First-principles data

compound & space group & case & experiment & functional & remark & result \\
\hline
ditin trioxide & P2$_{1}$/c, No. 14 & - & - & r2SCAN+rVV10 & - & heat of formation -1.74 eV per atom \\
chalcopyrite copper thiogallate & - & - & bulk modulus = 96 GPa (chalcopyrite) & DFT (r2SCAN) & - & bulk modulus K 86 GPa \\
GaZnNd & P6$_{3}$mc, No. 186 & - & - & DFT (r2SCAN) & 4f moments left out & net spin moment 0.00 Bohr magnetons per atom \\
MnCu$_{2}$Te$_{3}$ & Pmmn, No. 59 & - & - & DFT (r2SCAN) & - & atomic volume 25.6 Å3/atom \\
Al$_{9}$Rh$_{3}$Y$_{2}$ & Cmcm, No. 63 & - & - & BEEF-vdW & - & crystallographic density D$_{x}$ 5.13 g/cm³; D(E$_{F}$) 0.36 per eV per atom \\
WTaSi$_{4}$ (101) & P4/mmm, No. 123 & - & - & DFT (r2SCAN) & - & workfunction 5.04 eV \\
AlFeSi$_{2}$ & Cmcm, No. 63 & - & - & DFT (PBEsol) & - & crystallographic density D$_{x}$ 4.51 g/cm³; D(E$_{F}$) 0.39 per eV per atom \\
HgCdSe2 & P-4m2 & (001) surface & - & r2SCAN+rVV10 & may be polar & γ$_{surf}$ 1.34 J/m^2 \\
Zr3SiO & Cmcm & pH: 7 & - & a Pourbaix diagram (r2SCAN, with tabulated energies of ions and oxides) & - & Pourbaix decomposition energy at pH 7 and 1.23 V 6.71 eV per atom; mole fraction of constituent elements other than O and H leached or evolved as gas at 1.23 V, pH 7 0.00 %; V(O-containing solid products)/V(parent) at pH 7, E = 1.23 V 1.7 \\
In3AsP2 & Cc & Bi on In's site & - & the study of a defect in DD-RSH-CAM (with r2SCAN+rVV10's lattice and size correction) & - & E$_{C}$ − E$_{D}$ (DD-RSH-CAM) 0.34 eV; depth of the deepest CTL from the closest band edge (DD-RSH-CAM functional) 0.34 eV \\
AlAcCa (11$\bar{2}$4) & P6$_{3}$/mmc, No. 194 & - & - & DFT (r2SCAN) & - & workfunction 2.95 eV \\
calcium scandium oxide & Pnma, No. 62 & - & volume = 12.20 Å³/atom (diffraction) & hybrid DFT (HSE06) & - & atomic volume 11.7 Å3/atom \\
Be$_{2}$ZnTe$_{3}$ & Cc, No. 9 & - & - & DFT (r2SCAN) & - & high-frequency dielectric constant ε$_{∞}$ (r2SCAN) 7.23 \\
Fe$_{2}$Ba$_{3}$O$_{6}$ & I4/mmm, No. 139 & - & - & DFT (r2SCAN) & - & calculated band gap 1.74 eV \\
B3 aluminum monophosphide & - & NSP calculation & AlP (zincblende, F-43m): smallest direct gap = 3.58 eV (300 K) & r2SCAN+rVV10 & - & calculated smallest direct gap 3.92 eV \\
body-centered cubic palladium (100) & - & - & Pd (Fm-3m): work function = 5.48 eV ((100) face, from a review of measurements) & DFT (r2SCAN) & - & workfunction 4.85 eV \\
tuite (tricalcium orthophosphate) & - & - & Ca3(PO4)2 (β, R3c): Young's modulus = 130 GPa (ceramic, fully dense, ultrasonic) & r2SCAN+rVV10 & - & shear modulus μ 55 GPa; Young's modulus E 143 GPa \\
magnesium metaniobate & P4$_{2}$/mnm, No. 136 & - & MgNb2O6 (Pbcn): optical gap = 4.2 eV (single crystal, 15 K, optical absorption edge) & hybrid DFT (HSE06) & - & calculated band gap 3.63 eV \\
AlCd$_{2}$AgSe$_{4}$ & I$\bar{4}$2m, No. 121 & face: (0 0 1) & - & r2SCAN+rVV10, with faces that a learned potential relaxed and DFT didn't & - & E$_{f}$ (5 nm NP, from slabs relaxed by MLIP, not DFT) -0.608 eV per atom \\
CrGdTeO$_{6}$ & P$\bar{3}$1c, No. 163 & neutral missing chromium atom (v$_{\mathrm{Cr}}$) & - & r2SCAN+U & - & change in total cell magnetization due to one vacancy 2 Bohr magnetons \\
GaSiS$_{3}$ & P$\bar{3}$1m, No. 162 & - & - & r2SCAN+rVV10 & - & calculated band gap 1.65 eV \\
orthorhombic perovskite VCaO$_{3}$ & - & - & - & DFT (r2SCAN) & - & maximum local moment m$_{max}$ 0.82 Bohr magnetons; spontaneous magnetization 0.22 T; absolute value of the spin polarization at E$_{F}$ 100 %; lowest energy among non-FM spin configurations, referenced to FM 5 meV per magnetic atom \\
TiAl$_{24}$B$_{7}$N$_{32}$ & P1, No. 1 & - & - & DFT (r2SCAN) & - & heat of formation -1.36 eV per atom \\
InSbSe & Pnma, No. 62 & - & - & HSEsol & - & atomic volume 28.8 Å3/atom \\